DFT results

ordered Mg0.5Zn0.5O (space group C2/m, monoclinic), uniaxially strained by -1.2% along [100] by LDA (remark: doubtful) → hole mass (harmonic mean over directions) 0.936 m_e
TaGeSi (space group I4mm, tetragonal), (001)-plane biaxial strain: +1.5% by PET-OMAD-S (machine-learned potential) → volume 15 Å³ per atom
HfZr2NbO8 (space group R-3m), at 2.5 GPa by PBEsol (remark: doubtful) → density of states within about 0.4 eV of the Fermi level 0.317 states/eV per atom
WMoS4 (space group Pm), -0.5% biaxial strain in the (001) plane by r2SCAN → calculated smallest direct gap 1.728 eV [lab value: unstrained WMoS4 (alloy, P63/mmc): smallest direct gap = 1.92 eV (80 K, reflectance)]
CrNbSe4, 2D sheet, biaxial strain ε_∥ = +1.2% by PW91 (remark: doubtful) → work function 5.4 eV
Mg2ZnO3 (space group P-3m1, trigonal), uniaxially strained by -0.8% along [1-100] by HSE06@PBE → calculated smallest direct gap 5.126 eV
ordered In0.5Al1.5O3 (space group R3, rhombohedral), (11-20)-plane biaxial strain: +3% by PBEsol → volume 10 Å³ per atom
Ta2O5 (space group Pbam, orthorhombic) by PBE (remark: doubtful: it includes the strain energy of another functional's geometry) → formation energy -2.8 eV per atom [lab value: Ta2O5 (β, orthorhombic): formation enthalpy = -2045.3 kJ/mol]
Cd2WMoO8 (space group P2, monoclinic), uniaxially strained by +2.4% along [001] by PBE+rVV10L (remark: doubtful) → hole mass (harmonic mean over directions) 1.730 m_e
W4RuNi (space group R-3m) by SevenNet-l3i5 (machine-learned potential) (remark: doubtful: it relaxed to a cell whose proportions differ from the given one's by over 8%; without LO-TO splitting) → highest zone-center phonon frequency 281 cm⁻¹
MoSSe (space group P-6m2, hexagonal), under 1 GPa by PBE+D3(BJ) → volume 18 Å³ per atom
ZrTi2N3 (space group Cmcm, orthorhombic) by PBEsol → volume 10 Å³ per atom
InAuSb2 (space group P3m1, trigonal) by PBEsol → density of states within about 0.2 eV of the Fermi level 0.535 states/eV per atom, mean Fermi velocity 6.478 10⁵ m/s
ordered MgS0.5Se0.5 (space group P3m1, trigonal), uniaxially strained by -1% along [0001] by PBEsol → lattice constant a 4.133 Å, lattice constant c 6.540 Å, density 2.740 g/cm³, mean distance to the nearest neighbour 2.474 Å, shortest distance from S to its first shell of neighbours 2.443 Å, longest distance from S to its first shell of neighbours 2.476 Å
ordered Sn0.5Ge0.5O (space group P4/nmm, tetragonal), (001)-plane biaxial strain: -1.5% by rVV10 → volume 17 Å³ per atom
Cs3Cl2Br (space group P-3m1, trigonal) by PBE → lattice constant a 6.026 Å, lattice constant c 7.446 Å, density 3.897 g/cm³, mean distance to the nearest neighbour 3.655 Å
Ti3NbCo12 (space group Cmmm), at 10 GPa by PBEsol → density of states within about 0.4 eV of the Fermi level 1.191 states/eV per atom
Fe7Ge4 (space group P-6m2, hexagonal) by AM05 (remark: doubtful: it includes the strain energy of another functional's geometry) → formation energy -0.1 eV per atom
cinnabar-phase HgSe (space group P3121, trigonal) by MS2 (remark: doubtful: it includes the strain energy of another functional's geometry) → formation energy -0.1 eV per atom [lab value: HgSe (F-43m): formation enthalpy = -10.35 kcal/mol (298 K)]
SiSn (space group Imm2) by PBE0 → calculated band gap 0.9 eV
TaW3 (space group Ama2, orthorhombic) by PBE → volume 17 Å³ per atom
Mn2RhCo5B2 (space group P4/mbm) by PBE → formation energy -0.1 eV per atom
Sc2S3 (space group C2/m, monoclinic), uniaxially strained by -0.5% along [010] by SevenNet-0+D3(BJ) (machine-learned potential) → volume 20 Å³ per atom
tetragonal WSi2 (space group I4/mmm, tetragonal), (001)-plane biaxial strain: -1% by PBEsol → strain normal to the (001) plane 0.389 %
Pb2TiSnO6 (space group I4mm, tetragonal), (001)-plane biaxial strain: +0.5% by revPBE → mean electron effective mass 0.83 electron masses
MnFePd6 (space group P4/mmm, tetragonal) by PBEsol → density of states within about 0.2 eV of the Fermi level 0.734 states/eV per atom, spin polarisation near the Fermi level -13.93 %, largest spin moment on one atom 3.925 μB
TiVI6 (space group P-31m, trigonal), uniaxially strained by +0.5% along [0001] by LDA (VWN) → calculated band gap 0.0 eV
W2Mo2S7Se (space group P3m1, trigonal) by r2SCAN (remark: doubtful: it includes the strain energy of another functional's geometry) → formation energy -0.9 eV per atom
Pb2CGe (space group P3m1) by PET-OMAD-S (machine-learned potential) → bulk modulus 51 GPa
ZrLiSiAs (space group P4/nmm) by SevenNet-l3i5 (machine-learned potential) (remark: without LO-TO splitting) → highest zone-center phonon frequency 400 cm⁻¹
In3Al3PAs5 (space group P3m1), +1.5% biaxial strain in the (0001) plane by PET-OMAD-S (machine-learned potential) → volume 26 Å³ per atom
Fe2Co2PtNi (space group Amm2, orthorhombic), (001)-plane biaxial strain: -2% by PBE → net magnetic moment 1.7 μB per atom